{"formula": "α-manganese sulfate", "xc": "rev-vdW-DF2", "a-axis lattice constant [Å]": 5.324, "lattice constant b [Å]": 8.055, "unit-cell parameter c [Å]": 6.755, "experimental value": "a = 5.267, b = 8.046, c = 6.848 Å (diffraction, on the paper's own axes)"}
{"formula": "B2 cobalt aluminide", "xc": "DFT (PBEsol)", "a-axis lattice constant [Å]": 2.823, "experimental value": "a = 2.86 Å"}